DFT results

Within HSE12s, Hf2Ti4NiSb (Pm) (+1.6% (100) biaxial strain, out-of-plane dimension fixed) is found to have an electronic density of states near the Fermi level (within about 0.2 eV) of 0.758 states/eV per atom, an energy relative to the unstrained structure of 8.151 meV/atom and a mean in-plane stress σ∥ (positive = tensile) of 4.368 GPa. Within r2SCAN, Sc3CoAl3Ge2 (P-62m) is found to have an electronic density of states near the Fermi level (within about 0.2 eV) of 0.313 states/eV per atom, a G_VRH of 87.24 GPa, a Young's modulus E in the Hill approximation of 206.9 GPa, an elastic stiffness c11 of 208.4 GPa, an elastic stiffness c12 of 51.52 GPa and an elastic stiffness c13 of 64.22 GPa. Within HSE06, Dy4SnSiS2 (I-4m2) is found to have an electronic density of states near the Fermi level (within about 0.2 eV) of 0.136 states/eV per atom, a spin polarization near the Fermi level of 14.29 % and a largest local magnetic moment (spin contribution) of 5.018 μ_B. Within r2SCAN, ordered TaMo0.75W0.25 (P4/mmm) is found to have an electronic density of states near the Fermi level (within about 0.2 eV) of 0.696 states/eV per atom. Pt2GeSi2 (P63/mmc) (on the lattice of Pt2SnSi2) was studied in HSE03+SOC, where its electronic density of states near the Fermi level (within about 0.2 eV) equals 0.295 states/eV per atom. Within rMS-RPBEl, Pt7Cu (Fm-3m) (+2% biaxial strain parallel to (001)) is found to have an electronic density of states near the Fermi level (within about 0.2 eV) of 1.233 states/eV per atom. Within PBEsol, Ca3TaO6 (C2/m) (+3% biaxial strain parallel to (100)) is found to have an electronic density of states near the Fermi level (within about 0.2 eV) of 0.917 states/eV per atom, an energy relative to the unstrained structure of 14.00 meV/atom and a mean in-plane stress σ∥ (positive = tensile) of 5.689 GPa. Within HSEsol, Co6Ga2Al (C2/m) is found to have an electronic density of states near the Fermi level (within about 0.2 eV) of 0.220 states/eV per atom, a spin polarization near the Fermi level of -19.62 % and a largest local magnetic moment (spin contribution) of 1.907 μ_B. niobium tetrafluoride (NbF4) (I4/mmm) (+3% biaxial strain parallel to (001)) was studied in LDA, where its electronic density of states near the Fermi level (within about 0.2 eV) equals 0.590 states/eV per atom, its energy relative to the unstrained structure equals 23.93 meV/atom and its mean in-plane stress σ∥ (positive = tensile) equals 9.973 GPa. Within revTPSS, PbCdSe2 (P4/mmm) is found to have an electronic density of states near the Fermi level (within about 0.2 eV) of 0.512 states/eV per atom. Within PBEsol+SOC, CoPd (Pmma) (-3% biaxial strain in the (001) plane) is found to have an electronic density of states near the Fermi level (within about 0.2 eV) of 0.994 states/eV per atom, a largest local magnetic moment (spin contribution) of 1.867 μ_B and a maximum absolute local orbital moment of 0.079 μ_B. Measurements on unstrained CoPd (alloy, Fm-3m) find an ordered moment of 2 μB (for Co, neutron diffuse scattering). Within PBEsol, AgSn5Sb4 (I4/mmm) is found to have an electronic density of states near the Fermi level (within about 0.2 eV) of 0.545 states/eV per atom. nickel diselenide (NiSe2) (C2/m) (+3.6% biaxial strain parallel to (001)) was studied in BLYP, where its electronic density of states near the Fermi level (within about 0.2 eV) equals 0.560 states/eV per atom. Zr2Ti2CN3 (R3m) (uniaxial strain ∥ [0001]: +1.2%) was studied in v2-sregTM, where its electronic density of states near the Fermi level (within about 0.2 eV) equals 0.352 states/eV per atom. CaAuBi (P4/nmm) was studied in HSE06, where its electronic density of states near the Fermi level (within about 0.2 eV) equals 0.131 states/eV per atom. CsCl-type TiRu was studied in r2SCAN, where its electronic density of states near the Fermi level (within about 0.2 eV) equals 0.222 states/eV per atom, its Fermi velocity averaged over the Fermi surface equals 7.456 10⁵ m/s, its G_VRH equals 118.6 GPa, its Young's modulus E in the Hill approximation equals 303.8 GPa, its elastic stiffness c11 equals 456.0 GPa and its elastic stiffness c12 equals 117.5 GPa.